Simulation summary

PET-OMat-S (machine-learned potential) predicts that PtPdNi2Ge4 (Pm) has a heat of formation of -0.3 eV atom⁻¹.

PBE gives Zr2CSi (R-3m) a heat of formation of -0.8 eV atom⁻¹.

LDA gives AuScH4 (Cmmm) (remark: doubtful: it includes the strain energy of another functional's geometry) a heat of formation of -0.2 eV atom⁻¹.

TPSS predicts that stannic sulfide (Fd-3m) (remark: doubtful: it includes the strain energy of another functional's geometry) has a heat of formation of -0.4 eV atom⁻¹. When SnS2 (berndtite, P-3m1) is measured, the formation enthalpy is -153.6 kJ/mol (298 K).

PET-MAD-S 1.6 (machine-learned potential) gives Ag2GaAlTe4 (I-4) a heat of formation of -0.4 eV atom⁻¹.

r2SCAN+D4 predicts that ordered InP0.2As0.8 (Cm) (remark: doubtful: it includes the strain energy of another functional's geometry) has a heat of formation of -0.4 eV atom⁻¹.

rSCAN predicts that defect chalcopyrite mercury gallium telluride (I-4) (remark: doubtful: it includes the strain energy of another functional's geometry) has a heat of formation of -0.4 eV atom⁻¹.

MACE-MPA-0 (machine-learned potential) predicts that Sb4O5S5 (P-1) has a heat of formation of -0.5 eV atom⁻¹.

vdW-DF-cx predicts that TaVO5 (I4mm) (remark: doubtful: it includes the strain energy of another functional's geometry) has a heat of formation of -2.4 eV atom⁻¹.

PBE predicts that zinc-blende GaN (F-43m) has a heat of formation of -0.5 eV atom⁻¹. Experiment gives GaN (P63mc) a formation enthalpy of -37.7 kcal/mol, or -0.817 eV/atom (standard heat of formation extracted from N2 equilibrium pressure curve, equilibrium N2 pressure).

LDA predicts that zircon-type scandium(III) phosphate has a heat of formation of -3.3 eV atom⁻¹.

PBEsol gives Nb2TaCN2 (I4mm) a heat of formation of -1.0 eV atom⁻¹.

revTPSS gives LaScAl2O6 (I-42m) a heat of formation of -3.3 eV atom⁻¹.

PET-OMAD-S (machine-learned potential) predicts that w-boron nitride (P63mc) has a heat of formation of -1.4 eV atom⁻¹. Experimentally, it has a formation enthalpy of -263.2 kJ/mol (powder, 298.15 K, fluorine bomb calorimetry).

LAK predicts that bismuth scandium oxide (R3m) (remark: doubtful: it includes the strain energy of another functional's geometry) has a heat of formation of -2.6 eV atom⁻¹.

PBEsol predicts that Ge11C3 (Cm) has a heat of formation of 0.4 eV atom⁻¹.

r2SCAN+rVV10 gives ordered Zr0.5Ti0.5Se2 (P-3m1) (remark: doubtful: it includes the strain energy of another functional's geometry) a heat of formation of -1.4 eV atom⁻¹.

PBE+D3 predicts that Al2B4N5As (P3m1) (remark: doubtful: it includes the strain energy of another functional's geometry) has a heat of formation of -0.6 eV atom⁻¹.

PET-OMat-S (machine-learned potential) predicts that chromium(III) phosphide (P63/mmc) has a heat of formation of -0.5 eV atom⁻¹. When CrP (Pnma) is measured, the formation enthalpy is -106.7 kJ/mol (298 K).

revPBE gives h-zirconium ruthenium phosphide a heat of formation of -1.1 eV atom⁻¹.

r²SCAN predicts that ordered PbS0.5Se0.5 (P4/nmm) (remark: doubtful: it includes the strain energy of another functional's geometry) has a heat of formation of -0.7 eV atom⁻¹.

PBEsol gives stannite Cu2HgSiTe4 (I-42m) a heat of formation of -0.1 eV atom⁻¹.

WC predicts that WRuSi (P-62m) (remark: doubtful: it includes the strain energy of another functional's geometry) has a heat of formation of -0.2 eV atom⁻¹.

PBE+D3(BJ) gives ordered AlP0.6As0.4 (R3m) (remark: doubtful: it includes the strain energy of another functional's geometry) a heat of formation of -0.5 eV atom⁻¹.

PBEsol predicts that GaAlN2 (P3m1) (P3m1 order with 12% unlike pairs) has a heat of formation of -1.1 eV atom⁻¹.

PET-OMAD-S (machine-learned potential) predicts that BeCd3Zn3Se7 (R3m) has a heat of formation of -0.6 eV atom⁻¹.

PBEsol gives Ba3PbTa2O9 (P-3m1) a heat of formation of -2.8 eV atom⁻¹.

PBE gives MoReTe4 (P-6m2) (remark: doubtful: it includes the strain energy of another functional's geometry) a heat of formation of 0.1 eV atom⁻¹.

PBEsol predicts that BaRu3O6 (R3m) (remark: doubtful: the cell's symmetry or starting geometry may have kept it from a lower structure) has a heat of formation of -1.0 eV atom⁻¹.

r²SCAN predicts that ordered Sn0.75Ge0.25O2 (Cm) (remark: doubtful: it includes the strain energy of another functional's geometry) has a heat of formation of -1.7 eV atom⁻¹.

r2SCAN+rVV10 predicts that ScTi6V (P-6m2) (remark: doubtful: it includes the strain energy of another functional's geometry) has a heat of formation of 0.1 eV atom⁻¹.

optB88-vdW predicts that HfSiC2 (P63mc) (remark: doubtful: it includes the strain energy of another functional's geometry) has a heat of formation of -0.2 eV atom⁻¹.